Cs3BrI2 [C2/m, no. 12], at 1.5 GPa; PET-OMAD-S (machine-learned potential); volume per atom 39.4 Å^3/atom
Al3Cu [I4/mmm, no. 139]; PET-OMat-S (machine-learned potential); volume per atom 15.1 Å^3/atom
Ni7Ge2Si2 [P3m1, no. 156]; PBEsol; volume per atom 11.6 Å^3/atom
SnGa4Se7 [Pc, no. 7], -1% uniaxial strain along [001]; PET-OMAD-S (machine-learned potential); volume per atom 26.1 Å^3/atom [expt.: unstrained SnGa4Se7 (Pc): volume 26.25 Å³/atom (293 K, diffraction)]
WMo [Cmmm, no. 65], -2% biaxial strain in the (001) plane; LDA; volume per atom 15.0 Å^3/atom
alumotantite (AlTaO4), -1.6% biaxial strain in the (010) plane; PBEsol; volume per atom 9.8 Å^3/atom [expt.: unstrained AlTaO4 (Pbcn): volume 10.06 Å³/atom (diffraction)]
Pd5CoSi2Ge [Amm2, no. 38]; PET-OMat-S (machine-learned potential); volume per atom 14.3 Å^3/atom
CoSi [P63/mmc]; PBEsol; volume per atom 14.4 Å^3/atom
BaFe2P2O8 [P-1, no. 2], +2.4% uniaxial strain along [010]; SevenNet-l3i5 (machine-learned potential); volume per atom 13.1 Å^3/atom
AgInO2 [P3m1, no. 156]; PBEsol; volume per atom 16.1 Å^3/atom [expt.: AgInO2 (R-3m): volume 14.63 Å³/atom (diffraction)]
CuVS2 [P-3m1]; PET-OMat-S (machine-learned potential) (remark: not the ground state); volume per atom 15.1 Å^3/atom
purple plague (AuAl2) [Fm-3m, no. 225]; MS2; volume per atom 18.1 Å^3/atom [expt.: volume 18.00 Å³/atom (diffraction)]
Ca2TiReO6 [Fm-3m, no. 225]; PBE; volume per atom 12.0 Å^3/atom
ScMn2O4 [Imma, no. 74]; PBE+U; volume per atom 12.2 Å^3/atom
Ga5AlN6 [P3m1, no. 156], -1.2% biaxial strain in the (0001) plane; GFN1-xTB (tight binding); volume per atom 12.6 Å^3/atom
Si2N2O [Cmc21, no. 36], +1.2% biaxial strain in the (010) plane; MACE-MPA-0 (machine-learned potential); volume per atom 12.4 Å^3/atom [expt.: unstrained Si2N2O (Cmc21): volume 11.70 Å³/atom (diffraction)]
NiPt2 [Fm-3m, no. 225]; LDA; volume per atom 14.8 Å^3/atom
PbGe5C2 [P3m1], at 0.5 GPa; GFN1-xTB (tight binding); volume per atom 18.9 Å^3/atom
Ti3Nb3C4 [P-3m1, no. 164], at 5 GPa; PBEsol; volume per atom 12.2 Å^3/atom
LiCuO [I4/mmm, no. 139]; PW91; volume per atom 11.8 Å^3/atom [expt.: volume 11.50 Å³/atom (diffraction)]
hcp Ir [P63/mmc]; PBE; volume per atom 14.6 Å^3/atom [expt.: Ir (Fm-3m): volume 14.15 Å³/atom (diffraction)]
HfNb5CN5 [P3m1, no. 156]; PBEsol; volume per atom 10.7 Å^3/atom
Ni2GeSi [P21, no. 4]; PET-OMat-S (machine-learned potential); volume per atom 12.3 Å^3/atom
Cs2AuTlI6 [P4/mmm, no. 123], at 8 GPa; PET-OMAD-S (machine-learned potential); volume per atom 33.3 Å^3/atom
Ti2TaCo6Al3 [Pmm2, no. 25], +1.5% biaxial strain in the (001) plane; EAM (force field); volume per atom 14.0 Å^3/atom
KLaPdO3 [C2/m, no. 12], -1.6% biaxial strain in the (010) plane; PBE; volume per atom 16.1 Å^3/atom [expt.: unstrained KLaPdO3 (C2/m): volume 15.97 Å³/atom (294 K, diffraction)]
MgAgAs-type HfNiSn; PBEsol; volume per atom 18.3 Å^3/atom [expt.: volume 18.77 Å³/atom (diffraction)]
Al [Im-3m, no. 229]; PBEsol; volume per atom 16.6 Å^3/atom [expt.: Al (Fm-3m): volume 16.41 Å³/atom (diffraction)]
fluorite-type AuGa2; SevenNet-0 (machine-learned potential); volume per atom 20.0 Å^3/atom [expt.: volume 18.57 Å³/atom (diffraction)]
HfZrSn2O8 [Pmmm, no. 47]; r2SCAN+rVV10; volume per atom 12.3 Å^3/atom
rutile MnF2; PBEsol+U; volume per atom 13.2 Å^3/atom [expt.: volume 13.11 Å³/atom (diffraction)]
Hf3CrN4 [Pm-3m, no. 221]; MACE-MPA-0 (machine-learned potential); volume per atom 11.1 Å^3/atom